First-principles data

cubic perovskite potassium nickel trifluoride, +1.5% biaxial strain parallel to (001) | DFT-r2SCAN | volume per atom: 13.0 Å3/atom
hafnium titanium vanadium oxide (HfTi<sub>2</sub>VO<sub>8</sub>) [Pmmm] | DFT-PBE | longest Ti bond length in the first coordination shell: 2.052 Å
SnSi<sub>4</sub>C<sub>5</sub> [P3m1], -0.8% biaxial strain parallel to (0001) | GFN1-xTB (tight binding) (remark: without LO-TO splitting) | top zone-centre optical mode: 872 cm^-1
WGeO4 [Pnna], -0.5% biaxial strain in the (010) plane | DFT-PBE | electron effective mass: 2.22 m0
CoNiGeSi [Pmc21], +3% uniaxial strain along [100] | PET-MAD-S 1.6 (machine-learned potential) | strain energy: 3.473 meV/atom | longitudinal stress in uniaxial tension (+) or compression (−): 3.033 GPa
BaSrCoO3 [C2/c] | DFT-r2SCAN | magnetic moment: 0.00 μB per atom
wurtzite gallium phosphide [P6<sub>3</sub>mc] | DFT-PBEsol | volume per atom: 20.1 Å3/atom [lab value: GaP (F-43m): volume = 20.24 Å³/atom (diffraction)]
Mo<sub>2</sub>Ta<sub>2</sub>S<sub>5</sub>Se<sub>3</sub> [Pm] | rSCAN (remark: doubtful: it includes the strain energy of another functional's geometry) | formation energy: -0.97 eV atom⁻¹
ZnCdTe2 [P-4m2], +2.4% biaxial strain in the (001) plane | DFT-PBE | strain energy: 5.590 meV/atom | mean biaxial stress (tension positive): 1.111 GPa
CsAgMoS4 [F-43m] | DFT-PBEsol | volume per atom: 42.6 Å3/atom
Ti<sub>2</sub>GeSi<sub>3</sub> [P2/c] | PET-OMat-S (machine-learned potential) | volume per atom: 14.7 Å3/atom
C15 Al<sub>2</sub>Ca | SevenNet-l3i5 (machine-learned potential) | longitudinal wave speed c<sub>L</sub> in a polycrystal: 6.120 km s⁻¹ | transverse wave speed c<sub>T</sub> in a polycrystalline solid: 3.187 km s⁻¹ | Debye temperature Θ<sub>D</sub> from the average sound velocity: 381.9 K
titanium indium nitride (Ti<sub>3</sub>InN<sub>4</sub>) [Pm-3m] | DFT-PBE | lowest zone-center optical phonon frequency (negative if imaginary): 125.4 cm^-1
Ti-Ni-Cu compound TiNi<sub>2</sub>Cu [Fm-3m] | EAM (force field) | volume per atom: 13.1 Å3/atom
Al<sub>3</sub>P<sub>2</sub>As [Cc] | PET-OMat-S (machine-learned potential) | bulk modulus B<sub>0</sub>: 77 GPa
lithium indium aluminum selenide (Li<sub>2</sub>InAlSe<sub>4</sub>) [I-4] | DFT-PBEsol | hole effective mass (harmonic mean over directions): 0.526 m0